{"formula": "orthorhombic VTiW2O8", "sg": "Immm, no. 71", "case": "(001)-plane biaxial strain: +1.2%", "xc": "PBE", "remark": "not the ground state", "volume per atom [A^3/atom]": 11.2}
{"formula": "orthorhombic BiCuS2", "sg": "Pnma, no. 62", "xc": "PBE", "volume per atom [A^3/atom]": 22.5, "expt.": "volume 21.85 Å³/atom (diffraction)"}
{"formula": "orthorhombic WTaO4", "sg": "Cmmm, no. 65", "xc": "PBE", "volume per atom [A^3/atom]": 11.5}
{"formula": "orthorhombic Ti2Nb2CN3", "sg": "Cmmm, no. 65", "case": "-1.5% strain applied along the [001] axis", "xc": "PBE", "volume per atom [A^3/atom]": 10.4}
{"formula": "monoclinic CuNiSe2S2", "sg": "P2/m, no. 10", "case": "+1.5% strain applied along the [001] axis", "xc": "CHGNet 0.3.0 (machine-learned potential)", "volume per atom [A^3/atom]": 17.4}
{"formula": "Sc4InAlN6", "sg": "C2/m", "xc": "PET-OMat-S (machine-learned potential)", "volume per atom [A^3/atom]": 11.3}
{"formula": "hexagonal ordered Hf0.5Zr0.5N", "sg": "P-6m2, no. 187", "xc": "PET-OMAD-S (machine-learned potential)", "volume per atom [A^3/atom]": 11.5}
{"formula": "cubic sodium disulfide (NaS)", "sg": "Pm-3m, no. 221", "xc": "PBEsol", "volume per atom [A^3/atom]": 18.8, "expt.": "NaS (R-3m): volume 26.23 Å³/atom (diffraction)"}